HfZn (Pm-3m, no. 221)
functional: r2SCAN
formation energy: -0.24 eV/atom

Ca2Si5N8 (Cc, no. 9)
functional: r²SCAN+rVV10
formation energy: -1.46 eV/atom

NaYSn2O6 (P21/c), no spin
functional: r²SCAN+U
formation energy: -2.30 eV/atom

Rb4TlSbCl12 (I41/amd, no. 141), spin-restricted
functional: r²SCAN+rVV10
formation energy: -1.62 eV/atom

SrNd2BeO5 (Pna21, no. 33)
functional: r2SCAN
formation energy: -3.37 eV/atom

Y5Pb3 (P63/mcm, no. 193)
functional: r²SCAN+rVV10
formation energy: -0.76 eV/atom
measured: formation enthalpy = -518.4 kJ/mol (high-temperature direct synthesis calorimetry)

AgSbS (Pnma, no. 62), spin-restricted
functional: r²SCAN+rVV10
formation energy: -0.10 eV/atom

Y4In2N (I4/mmm, no. 139)
functional: r²SCAN+rVV10
formation energy: -0.95 eV/atom

Ge5SeS4 (C2/m)
functional: r²SCAN+rVV10
formation energy: -0.17 eV/atom

YMgAg (P-62m, no. 189)
functional: r2SCAN
formation energy: -0.29 eV/atom

CaSnTe2 (R-3m, no. 166)
functional: r2SCAN
formation energy: -1.05 eV/atom

HfMoNi6 (Pmm2, no. 25)
functional: r2SCAN
formation energy: -0.24 eV/atom

perovskite TbTiO3
functional: r2SCAN
formation energy: -3.55 eV/atom

rock-salt ZrN (Fm-3m)
functional: r²SCAN+rVV10
formation energy: -2.02 eV/atom
measured: formation enthalpy = -365.3 kJ/mol (fcc metal lattice, 298 K)

GdCo2Si2 (I4/mmm, no. 139)
functional: r2SCAN
formation energy: -0.73 eV/atom

ZnAlSbTe (Pmm2, no. 25)
functional: r²SCAN+rVV10
formation energy: -0.34 eV/atom